Calculated properties

[PET-OMat-S (machine-learned potential)] Sc₄Au₃In (R-3m), under biaxial strain of +2% in the (10-10) plane, other dimensions fixed (remark: without LO-TO splitting): top optical phonon = 197 cm⁻¹
[DFT-r2SCAN] Cd₂Hg₃Zn₃Te₈ (P3m1) (remark: without LO-TO splitting): top optical phonon = 187 cm⁻¹
[DFT-PBEsol] SrGeSO₆ (P312) (remark: without LO-TO splitting): top optical phonon = 777 cm⁻¹
[DFT (LDA)] Se₂I (C2/m) (remark: without LO-TO splitting): top optical phonon = 238 cm⁻¹
[DFT-r2SCAN] RuCu₂Al (F-43m) (remark: without LO-TO splitting): top optical phonon = 315 cm⁻¹
[DFT-r2SCAN] Ta₂O₅ (tantalum(V) oxide) (Pmmn), under uniaxial strain of +1.5% in the [010] direction (remark: without LO-TO splitting): top optical phonon = 982 cm⁻¹
[DFT-PBEsol] Hf₃Si₅ (P-62m) (remark: without LO-TO splitting): top optical phonon = 434 cm⁻¹
[HSE06+D3(BJ)] Nb₂CdCl₆ (C2/m) (remark: without LO-TO splitting): top optical phonon = 359 cm⁻¹
[PET-MAD-S 1.6 (machine-learned potential)] Mg₃Se₂Te (Imm2) (remark: without LO-TO splitting): top optical phonon = 296 cm⁻¹
[GFN1-xTB (tight binding)] 3R-molybdenum diselenide (R3m), under uniaxial strain of +1.5% in the [1-100] direction (remark: without LO-TO splitting): top optical phonon = 288 cm⁻¹ [lab value: MoSe2 (2H, P63/mmc): highest zone-centre phonon = 353 cm⁻¹ (few layers, film, 2 layers, 300 K, confocal Raman)]
[PET-OMAD-S (machine-learned potential)] MgIn₂GeN₄ (I-42m), under biaxial strain of -1.5% in the (100) plane (remark: without LO-TO splitting): top optical phonon = 678 cm⁻¹
[MACE-MPA-0+D3(BJ) (machine-learned potential)] GaAlB₂N₄ (Amm2) (remark: without LO-TO splitting): top optical phonon = 877 cm⁻¹